DFT results

LDA run on Ta₂O₅ (Cmmm), -2% uniaxial strain parallel to [010] (remark: without LO-TO splitting) finished: highest zone-center phonon frequency = 935 cm⁻¹
MACE-MPA-0 (machine-learned potential) run on TiZn₂ (Fd3̄m) (remark: without LO-TO splitting) finished: highest zone-center phonon frequency = 274 cm⁻¹
CHGNet 0.3.0 (machine-learned potential) run on A-type Y₂O₃ (P3̄m1) (remark: without LO-TO splitting) finished: highest zone-center phonon frequency = 482 cm⁻¹ [measured: Y2O3 (Ia-3): highest zone-centre phonon 592 cm⁻¹ (powder, Raman)]
rSCAN run on wurtzite AlN (P63mc), +2.4% biaxial strain in the (11-20) plane (remark: without LO-TO splitting) finished: highest zone-center phonon frequency = 715 cm⁻¹ [measured: AlN (F-43m): highest zone-centre phonon 646 cm⁻¹ (film, infrared spectroscopic ellipsometry)]
SevenNet-l3i5 (machine-learned potential) run on CdHgV₂O₇ (C2) (remark: without LO-TO splitting) finished: highest zone-center phonon frequency = 872 cm⁻¹
r2SCAN run on Na₃PO₄ (I4̄2m), in the unit cell of Na₃VO₄ (remark: without LO-TO splitting) finished: highest zone-center phonon frequency = 972 cm⁻¹
MACE-MPA-0 (machine-learned potential) run on NaSr2O6Br (Fm-3m) (remark: without LO-TO splitting) finished: highest zone-center phonon frequency = 680 cm⁻¹
SevenNet-l3i5+D3(BJ) (machine-learned potential) run on As₂S₃ (C2/m), in the unit cell of As₂Se₃ (remark: without LO-TO splitting) finished: highest zone-center phonon frequency = 338 cm⁻¹
PBE+D3(BJ) run on rhombohedral MoS₂, under +0.75% shear between [0001] and [112̄0] (remark: without LO-TO splitting) finished: highest zone-center phonon frequency = 463 cm⁻¹ [measured: unstrained MoS2 (P63/mmc): highest zone-centre phonon 470 cm⁻¹ (300 K, infrared reflectivity)]
MACE-MPA-0 (machine-learned potential) run on SrAl₂PbO₆ (R32) (remark: without LO-TO splitting) finished: highest zone-center phonon frequency = 678 cm⁻¹
PBEsol run on In2GaSbAs2 (P3m1) (remark: without LO-TO splitting) finished: highest zone-center phonon frequency = 247 cm⁻¹
SevenNet-0+D3(BJ) (machine-learned potential) run on HfGeSi2O8 (I-4m2) (remark: without LO-TO splitting) finished: highest zone-center phonon frequency = 1049 cm⁻¹
PET-OMat-S (machine-learned potential) run on Sn₃Si₂C₃ (P3m1) (remark: without LO-TO splitting) finished: highest zone-center phonon frequency = 972 cm⁻¹
MACE-MPA-0 (machine-learned potential) run on ZrTiV₂O₈ (Imm2) (remark: without LO-TO splitting) finished: highest zone-center phonon frequency = 716 cm⁻¹
MACE-MPA-0 (machine-learned potential) run on MoGeSi (I4mm) (remark: without LO-TO splitting) finished: highest zone-center phonon frequency = 317 cm⁻¹
MACE-MPA-0 (machine-learned potential) run on Ge5C (P-62m) (remark: without LO-TO splitting) finished: highest zone-center phonon frequency = 739 cm⁻¹
MACE-MPA-0 (machine-learned potential) run on Cd₅SeTe₄ (R3m) (remark: without LO-TO splitting) finished: highest zone-center phonon frequency = 173 cm⁻¹
r2SCAN run on Pb₂ScTaO₆ (P4/mmm) (remark: without LO-TO splitting) finished: highest zone-center phonon frequency = 768 cm⁻¹ [measured: Pb2ScTaO6 (Fm-3m): highest zone-centre phonon 823 cm⁻¹ (single crystal, Raman scattering)]
MACE-MPA-0 (machine-learned potential) run on W₂MoSi₆ (C222), (001) in-plane biaxial strain of +0.75% (remark: without LO-TO splitting) finished: highest zone-center phonon frequency = 431 cm⁻¹
PET-OMat-S (machine-learned potential) run on FeZnB₈ (C2/m) (remark: without LO-TO splitting) finished: highest zone-center phonon frequency = 871 cm⁻¹
PBEsol run on LiTaF₃ (P6₃/mmc) (remark: without LO-TO splitting) finished: highest zone-center phonon frequency = 561 cm⁻¹
PBEsol run on Al₄SbAs₃ (P4̄3m) (remark: without LO-TO splitting) finished: highest zone-center phonon frequency = 382 cm⁻¹
PET-OMat-S (machine-learned potential) run on NiFe₂ (Fm3̄m) (remark: without LO-TO splitting) finished: highest zone-center phonon frequency = 259 cm⁻¹
WC run on rock-salt GaN (Fm-3m) (remark: without LO-TO splitting) finished: highest zone-center phonon frequency = 247 cm⁻¹ [measured: GaN (F-43m): highest zone-centre phonon 552 cm⁻¹]